Simulation summary

Crystal & Space group & Case & Theory & Remark & Result & measured \\
\hline
SnHfPb2O6 & I4/m & biaxial ε_∥ = -0.8%, (100) plane & SevenNet-l3i5 (machine-learned potential) & - & atomic volume 14.0 Å³/atom & - \\
HgPbSeTe & R3m & - & DFT-LDA & - & atomic volume 35.7 Å³/atom & - \\
löllingite-type RuAs2 & - & at 8 gigapascals & DFT (PBE) & without LO-TO splitting & highest phonon wavenumber at q = 0 (without LO–TO splitting) 312 cm-1 & - \\
Ga2Zn3Ag3 & Pmm2 & - & PET-OMat-S (machine-learned potential) & without LO-TO splitting & highest phonon wavenumber at q = 0 (without LO–TO splitting) 170 cm-1 & - \\
TaSbO5 & I4mm & - & LDA+U & without LO-TO splitting & highest phonon wavenumber at q = 0 (without LO–TO splitting) 1016 cm-1 & - \\
Mg2GeO4 & Fd-3m & +1% biaxial strain in the (110) plane & PET-MAD-S 1.6+D3(BJ) (machine-learned potential) & - & strain energy E_s 2.219 meV per atom; average in-plane stress (σ_xx + σ_yy)/2 (tensile > 0) 3.561 GPa & - \\
Nb3AsP2 & Cm & - & PET-MAD-S 1.6 (machine-learned potential) & - & G_Hill 95.84 GPa; modulus of elasticity (Hill average) 241.1 GPa; VRH Poisson's ratio 0.258; polycrystalline P-wave velocity 6.491 km/s; isotropic aggregate V_S 3.708 km/s; Debye temperature from elastic constants 481.9 K & - \\
CrAgSe2 & R3m & ferromagnetic (0001) sheets with alternating magnetization & HSE03 & - & magnetic moment 0.00 Bohr magnetons per atom & CrAgSe2 (hexagonal delafossite-type, polar R3m): saturation moment per atom = 0.7 μB (single crystal, in a saturating field, pulsed-field magnetization) \\
AuCuCo2As2 & P-4m2 & - & PET-OMat-S (machine-learned potential) & - & wavenumber of the lowest-lying optical phonon at the Brillouin zone centre (negative if imaginary) -60.04 cm-1 & - \\
ordered Ge0.375Si0.625 & Pm & -0.8% uniaxial deformation along [100] & GFN1-xTB (tight binding) & - & atomic volume 22.7 Å³/atom & - \\
CaF2-type NiSi2 & - & - & DFT (PBE) & - & a 5.451 Å; D_calc 4.712 g cm⁻³; average nearest-neighbor distance 2.360 Å; minimum distance from Si to its nearest neighbors 2.360 Å; largest Si–ligand distance in the first coordination shell 2.360 Å & a = 5.41 Å (C1 (CaF2 type)), density = 4.89 g/cm³ (cubic) \\
PdW2NbSi5 & Cm & - & r2SCAN meta-GGA & - & DOS within ~0.2 eV of E_F 0.413 states/eV per atom & - \\
Bi2LuO4Cl & P4/mmm & (001) in-plane biaxial strain of -1.5%, no out-of-plane cell relaxation & TASK & - & theoretical energy gap 2.60 eV & - \\
SnMgN2 & P3m1 & - & DFT (PBE) & doubtful & G_Hill 56.15 GPa; modulus of elasticity (Hill average) 144.5 GPa; C11 202.6 GPa; C12 86.20 GPa; C13 62.94 GPa; C33 191.3 GPa & - \\
Yb & Im-3m & - & DFT-LDA & - & atomic volume 33.1 Å³/atom & Yb (Fm-3m): volume = 41.28 Å³/atom (diffraction) \\
TiHfSr2O6 & Fm-3m & - & DFT (PBEsol) & doubtful: the cells may differ in a second way, such as a distortion that only some of them made, so their differences needn't come from the stated change & D_calc 6.471 g cm⁻³; average nearest-neighbor distance 2.133 Å & - \\
ZnCdGe4O10 & Amm2 & - & MACE-MPA-0 (machine-learned potential) & - & compression modulus 136 GPa & - \\
VTiZr2Si4 & Pmm2 & at 6 gigapascals & r2SCAN meta-GGA & - & largest V–ligand distance in the first coordination shell 2.522 Å; volume strain ε_V -4.117 % & - \\
AlCo2Mo & Fm-3m & - & r2SCAN meta-GGA & - & magnetic moment 0.74 Bohr magnetons per atom & - \\
cubic ZrBaO3 & - & - & DFT (PBEsol) & - & compression modulus 163 GPa & - \\
ordered Ge0.5Si0.5S2 & I-4 & biaxial ε_∥ = +2%, (001) plane & DFT (PBEsol) & - & a 5.654 Å; c 8.605 Å; D_calc 2.764 g cm⁻³; average nearest-neighbor distance 2.153 Å; minimum distance from Si to its nearest neighbors 2.136 Å; largest Si–ligand distance in the first coordination shell 2.136 Å & - \\
SiO2 & Cc & -4.5% uniaxial deformation along [100] & PET-OMAD-S (machine-learned potential) & - & strain energy E_s 4.546 meV per atom; uniaxial stress σ (positive in tension) -2.199 GPa & - \\
NbW3Se8 & P-6m2 & +3% biaxial strain in the (0001) plane & r²SCAN+rVV10 & without LO-TO splitting & highest phonon wavenumber at q = 0 (without LO–TO splitting) 304 cm-1 & - \\
InTe & - & sheet & PBE+D4 & without LO-TO splitting & highest phonon wavenumber at q = 0 (without LO–TO splitting) 205 cm-1 & - \\